First-principles data

When Mg4 Ni1 O5 in C2/m is calculated with r2SCAN+U, the compression modulus is 175 GPa.
We ran r²SCAN on B4 Ba1 O7 in R32 and found that its total magnetic moment per atom is 0.0 μ_B/atom.
When Au4 Sc1 Ti1 in P4/mmm is calculated with r²SCAN, the compression modulus is 148 GPa.
We ran r²SCAN on Mg1 N14 Si10 in P21/m and found that its compression modulus is 167 GPa.
We ran r2SCANh on ordered AuGa0.5Al0.5S2 in P2/m and found that its calculated Eg is 1.5 eV.
We ran r²SCAN on Pt2HfO6 in Pmn21 and found that its total magnetic moment per atom is 0.0 μ_B/atom.
When B1 Ir1 in P63mc is calculated with r²SCAN, the total magnetic moment per atom is 0.0 μ_B/atom.
When B-V2O5 in C2/c is calculated with r2SCANh, the calculated minimum direct energy gap is 2.65 eV, the crystal density is 4.27 g/cm³ and the decomposition energy (negative if stable) is 57 meV/atom. Measurements on V2O5 (Pmmn) find a smallest direct gap of 2.3 eV (powder, diffuse reflectance) and a density of 3.4 g/cm³ (given as relative density).
We ran r2SCAN+rVV10 on Li2 Sn2 Te3 in R-3m and found that its compression modulus is 39 GPa.
We ran r²SCAN on the (101) surface of ScTi7O12 in Pca21 and found that its E_surf is 1.2 J m⁻².
We ran linear response in r2SCAN on B1 Mo1 in Pnma (spin-orbit: if heavy) and found that its λe-ph is 0.89.
When Re1 S28 Ta1 W12 in Pm is calculated with r2SCAN with independent particles and HSE06's gap, where absorption reaches 1 per μm (remark: by direct transitions alone, 0.76 eV above the indirect gap), the photon energy at which the absorption coefficient reaches 1 μm⁻¹ is 2.30 eV.
We ran HSE06 on F6 Li1 Mg1 Y1 in P312 (temperature: 300) and found that its lattice thermal conductivity along the c axis at 300 K (BTE, HSE06) is 4.97 W m-1 K-1.
When Ge2 O6 Si1 in P42/mnm is calculated with r²SCAN, the compression modulus is 271 GPa.
We ran r²SCAN on the (10-14) surface of Li1 N1 O3 in R-3c and found that its E_surf is 0.2 J m⁻².
When KLiC12 in P6/mmm (spin-orbit: if heavy) is calculated with anisotropic Eliashberg theory in r2SCAN, the r2SCAN superconducting critical temperature from the anisotropic Eliashberg equations with any spin–orbit coupling (SOC) correction applied is 6.4 K.
When Br1 F5 Mo1 Tl3 in Cm is calculated with r2SCAN+U, the crystal density is 6.66 g/cm³ and the decomposition energy (negative if stable) is 42 meV/atom.
We ran r2SCAN+U on TiV2O7 in C2/c and found that its formation energy from the elements is -2.6 eV per atom.
We ran r2SCAN+U on Co1 O5 Pt2 Rh1 in Imm2 and found that its elastic shear modulus is 53 GPa and its elastic modulus is 147 GPa.
We ran r2SCAN+rVV10 on the (321) surface of Cs3In5Cl12 in Im-3m (remark: perhaps lowered by a distortion) and found that its E_surf is 0.1 J m⁻².
When Al1 B2 Cr1 O6 in R-3 is calculated with r2SCAN+U, the elastic shear modulus is 140 GPa and the elastic modulus is 346 GPa.
When Ca1 Mn2 O3 in P-3m1 is calculated with r2SCAN+U, quasi-harmonic to first order, the mean linear thermal expansivity α (r2SCAN+U, T = 300 K) is 12.6 ×10⁻⁶ K⁻¹, the mean linear thermal expansion coefficient from 300 to 1000 K calculated with r2SCAN+U is 13.9 ×10⁻⁶ K⁻¹, the r2SCAN+U Grüneisen parameter γ at 300 K is 1.78 and the αK_T at 300 K from r²SCAN+U is 5.28 MPa/K.
We ran Boltzmann equation in r2SCAN on Al1 Cu1 O2 in P63/mmc and found that its wave-like tunneling fraction of the lattice thermal conductivity at 300 K from the Boltzmann transport equation with r2SCAN is 5.14 %, its ratio of κL in the most conductive direction to that in the least conductive at 300 K (Boltzmann transport, r²SCAN) is 1.62, its minimum over directions of the r2SCAN lattice thermal conductivity (LTC) at 300 K is 53.2 W m-1 K-1, its r2SCAN Boltzmann-equation mean phonon linewidth relative to frequency at 300 K is 1.99 % and its BTE-calculated mean phonon thermal conductivity κph at 300 K using the r²SCAN functional is 64.16 W m-1 K-1. In experiments on Al1 Cu1 O2 (delafossite, R-3m), the thermal conductivity is 3.5 W/(m K) (298 K).
We ran HSE06 on Nd3O4F in R-3m (remark: 4f levels left out) and found that its calculated minimum direct energy gap is 5.70 eV.
When Gd2 Ge1 O5 in P21/c is calculated with r²SCAN (remark: the magnetic order is undecided), the largest atom-resolved magnetic moment is 6.86 Bohr magnetons, the Js is 0.00 T and the energy by which FM order is favored over the best competing order is -2 meV per magnetic atom.
When Bi1 In1 Se2 in C2 is calculated with r2SCAN+rVV10, the calculated Eg is 0.4 eV.
When orthorhombic LiO2 is calculated with HSE06, the calculated Eg is 2.2 eV.
We ran r²SCAN on N2 Zr3 in R-3c and found that its elastic shear modulus is 122 GPa and its elastic modulus is 306 GPa.
When Rb2Mo3O9(TeO3) in R3 is calculated with G0W0 with spin-orbit coupling, the calculated Eg is 3.7 eV.
We ran r2SCAN, Reuss's bound at 300 K on elpasolite K2NaFeF6 and found that its r2SCAN-calculated K_Reuss at 300 K is 43.5 GPa.
We ran GW (G0W0@r2SCAN) on Cd1 O4 Sc2 in Fd-3m (start: r²SCAN) and found that its calculated Eg is 4.9 eV.
We ran HSE06 on SiOF6 in Cm and found that its calculated minimum direct energy gap is 6.17 eV.